Computed values

We ran GFN1-xTB (tight binding) on ordered Sn0.0625Ge0.875Si0.0625 (space group P3m1, trigonal) and found that its volume is 24.6 Å^3/atom. We ran PET-MAD-S 1.6 (machine-learned potential) on HfZr3Si8 (space group Cm) (Cm order) and found that its volume is 16.6 Å^3/atom. When MnNi4Ge6 (space group I-42m) is calculated with SevenNet-l3i5 (machine-learned potential), the volume is 15.3 Å^3/atom. When C14H8Se2 (space group P21/c) (+2% biaxial strain in the (100) plane) is calculated with PET-OMAD-S+D3(BJ) (machine-learned potential), the volume is 11.3 Å^3/atom. Experiment gives unstrained C14H8Se2 (P21/c) a volume of 12.07 Å³/atom (298 K, diffraction).